Simulation summary

formula, symmetry, case, method, remark, result, observed
FeCo2 (110) surface, No. 12, 6.8 Å film, DFT (PBEsol), -, mean distance to the nearest neighbour 2.386 Å; distance between the film's outermost nuclei 5.153 Å; shortest distance between two atoms 2.363 Å, -
L12 PtNi3, Pm-3m, "(311) surface, 4.3 Å film", HSE06 hybrid DFT, -, density of states within about 0.2 eV of the Fermi level 0.207 states/eV per atom; spin polarisation near the Fermi level 0.24 %; largest spin moment on one atom 1.276 μB, -
Zn3Al (110) surface, No. 123, 7.8 Å film, r2SCAN meta-GGA, -, mean distance to the nearest neighbour 2.714 Å; distance between the film's outermost nuclei 6.194 Å; shortest distance between two atoms 2.689 Å, -
Ni2GaGe2 (100) surface, No. 59, 4.0 Å film, HISS+SOC, doubtful: it includes the strain energy of another functional's geometry, surface energy 1.12 J/m², -
Fe5Ir4, No. 139, -, MACE-MPA-0 (machine-learned potential), -, energy of formation 0.00 eV per atom, -
KAuI4O12, No. 1, -, CAM-B3LYP, -, calculated widest gap near the Fermi level 6.594 eV; calculated gap between filled and empty levels 6.594 eV, -
In3AsSSe2 (100) surface, No. 31, 10.3 Å film, HISS, -, electron affinity 4.18 eV, -
MnCo2Ga3 (110) surface, No. 123, 7.8 Å film, r2SCAN meta-GGA, doubtful, surface energy 1.45 J/m², -
CuPtSb, No. 216, "neutral Va_Cu center, 24-atom cell", r²SCAN+SOC, -, density of states within about 0.4 eV of the Fermi level 0.481 states/eV per atom, -
Pb2SnS3, -, "(100)-oriented slab, about 8 Å thick ({110} on the underlying cubic axes), with Hg for the outermost Pb", vdW-DF-cx, -, ionization potential 5.00 eV, -
TiCoSi (010) surface, No. 11, 7.3 Å film, HSE06 hybrid DFT, -, calculated band gap 0.00 eV, -
disodium sulfite (Na2SO3), No. 147, "neutral Va_Na center (site 3 of 3), 36-atom cell", DFT (PBEsol), -, calculated widest gap near the Fermi level 4.651 eV; calculated gap between filled and empty levels 0.175 eV, -
La5Ag4Cu (110) surface, No. 123, 5.2 Å film, HSE06 hybrid DFT, -, calculated band gap 0.00 eV, -
Ru2CoNi (11-20) surface, No. 166, 7.8 Å film, DFT (PBEsol), -, net moment 0.44 μB per atom, -
Y2Ni6B (111) surface, No. 225, 17.8 Å film, DFT (PBEsol), -, surface energy 1.46 J/m², -
chalcopyrite silver selenogallate, No. 122, "Mo_Ga center, 1 in 10", HSE06 hybrid DFT, doubtful, calculated widest gap near the Fermi level 0.609 eV, "undoped AgGaSe2 (I-42d): band gap 1.79 eV (single crystal, 80 K, optical absorption edge)"